First-principles data

With B3PW91, we obtain for ordered SnS1.5Te0.5 in #5 (external pressure of 1 GPa) a calculated electronic band gap of 2.5 eV.
Calculations on Na2MgCd in P63/mmc (+1.5% uniaxial strain along [1-100]) with DFT-LDA yield a calculated electronic band gap of 0.0 eV.
Calculations on AsPS4 in #82 with DFT (PBE) yield a heat of formation of 0.0 eV/atom.
With r2SCAN meta-GGA, we obtain for LiLaCdP2 in Pmmm (at 5 GPa) a calculated electronic band gap of 0.0 eV.
Calculations on Ti4AlSi3 in Pm (-2.4% biaxial strain in the (010) plane, other dimensions held) with MACE-MPA-0 (machine-learned potential) yield an E(ε) − E(0) of 19.94 meV per atom and a half-trace of the in-plane stress tensor (compression negative) of -9.487 GPa.
With DFT (PBEsol), we obtain for In3YO6 in #146 a heat of formation of -2.1 eV/atom.
With PBE+D3, we obtain for rutile SnO2 in P42/mnm (+2% biaxial strain in the (001) plane) a lowest optical phonon frequency at Γ (imaginary shown as negative) of 103.2 cm^-1.
Calculations on ordered In0.5Ga0.5S in #187 with DFT-LDA yield a calculated electronic band gap of 0.9 eV.
Calculations on La2O2Se in #164 (ε_[0001] = +2%, uniaxial) with HSE06@PBE yield a calculated electronic band gap of 3.6 eV.
Calculations on Cd2CaP2 in #164 (external pressure of 3 GPa) with DFT (PBE) yield a mean atomic volume of 22 Å³/atom. In experiments on Cd2CaP2 (P-3m1) at ambient pressure, the volume is 22.28 Å³/atom (diffraction).
With DFT (PBEsol), we obtain for ZnGaInO4 in #160 (ε_[11-20] = -3%, uniaxial) an E(ε) − E(0) of 5.554 meV per atom and a σ_uniaxial (tensile > 0) of -5.004 GPa.
Calculations on TlFe3Se3 in #176 (AFM stacking of FM (0001) layers) with optB86b-vdW yield a mean density of states in a window of roughly ±0.4 eV centred on EF of 0.913 states/eV per atom and a highest spin magnetic moment among all atomic sites of 2.100 μ_B.
Calculations on a sheet of NbCoS4 (uniaxially strained by +1.5% along a shortest lattice vector) with DFT (PBE) yield a transverse in-plane strain ε_trans of -0.321 %.
Calculations on ordered Hf0.25Ti0.75O2 in #21 (ε_biax = +3% in the (100) plane, all other strains zero) with DFT (PBE) yield a calculated electronic band gap of 2.2 eV.
With DFT (PBE), we obtain for SnPbSb2 in #160 a heat of formation of 0.1 eV/atom.
With r2SCAN meta-GGA, we obtain for TaWCN in #6 ((001)-plane biaxial strain: +4.5%) a mean atomic volume of 11 Å³/atom.
With GFN1-xTB (tight binding), we obtain for ordered Sn0.125Si0.375Ge0.5 in #8 (Cm configuration, 42% heteroatomic pairs) a mean atomic volume of 24 Å³/atom.
Calculations on GaPd2La2As in #44 with SevenNet-0 (machine-learned potential) yield a K0 of 77 GPa.
Calculations on TiZr2NbSi8 in #38 with DFT (PBEsol) yield a calculated electronic band gap of 0.0 eV.
Calculations on NiAs-type BaO in P63/mmc (-1% biaxial strain in the (0001) plane) with DFT (PBE) yield an E(ε) − E(0) of 2.315 meV per atom and a half-trace of the in-plane stress tensor (compression negative) of -1.601 GPa.
Calculations on CoAg2Cu in P2/m with DFT (PBEsol) yield a heat of formation of 0.3 eV/atom.
Calculations on WSiC2 in P3m1 (-3.6% biaxial strain in the (0001) plane) with DFT (PBEsol) yield an out-of-plane strain normal to (0001) of 1.966 %.
Calculations on PbSn4S5 in I4/mmm with DFT (PBEsol) yield a lowest optical phonon frequency at Γ (imaginary shown as negative) of 27.53 cm^-1.
Calculations on AlCo2CuO4 in #12 ((001)-plane biaxial strain: +1.5%) with DFT (PBE) yield a mean density of states in a window of roughly ±0.2 eV centred on EF of 0.357 states/eV per atom, an E(ε) − E(0) of 4.626 meV per atom and a half-trace of the in-plane stress tensor (compression negative) of 4.639 GPa.
With GFN1-xTB (tight binding), we obtain for AgCuHgI4 in P222 a directional harmonic mean hole mass ⟨1/mh*⟩⁻¹ of 1.568 mₑ, a G_VRH of 8.65 GPa and a VRH-averaged elastic modulus E of 22.24 GPa.
Calculations on ordered Ge2.5Si0.5N4 in #216 (ε_[111] = +1.5%, uniaxial) with DFT (PBEsol) yield an electron effective mass m* of 0.38 mₑ.
Calculations on TiNiSi4 in F222 (at 10 GPa) with DFT (PBEsol) yield a cell parameter a of 4.539 angstrom, a lattice parameter b of 7.700 angstrom, a c-axis lattice parameter of 8.412 angstrom, a ρ_calc of 4.945 g cm⁻³, an average nearest-neighbor distance ⟨dNN⟩ of 2.472 angstrom and a shortest Si–X distance (X in the first shell) of 2.468 angstrom.
Calculations on AlIn3Cu4O8 in #10 (ε_[001] = +1%, uniaxial) with r2SCAN meta-GGA yield a cell parameter a of 5.547 angstrom, a lattice parameter b of 3.174 angstrom, a c-axis lattice parameter of 11.79 angstrom, a ρ_calc of 6.115 g cm⁻³, an average nearest-neighbor distance ⟨dNN⟩ of 1.914 angstrom and a shortest Cu–X distance (X in the first shell) of 1.847 angstrom.
Calculations on TlRbF4 in #127 with LAK (remark: doubtful: it includes the strain energy of another functional's geometry) yield a heat of formation of -2.4 eV/atom.
With DFT-LDA, we obtain for Sn3CuO4 in #99 a mean atomic volume of 16 Å³/atom.
Calculations on GaIn3TeSe3 in #6 ((001)-plane biaxial strain: -1.5%) with r2SCAN+D3(BJ) yield a directional harmonic mean hole mass ⟨1/mh*⟩⁻¹ of 0.262 mₑ, an E(ε) − E(0) of 3.757 meV per atom and a half-trace of the in-plane stress tensor (compression negative) of -1.345 GPa.
Calculations on ZnSn2HgO4 in #129 with r2SCAN+D3(BJ) yield a heat of formation of -1.0 eV/atom.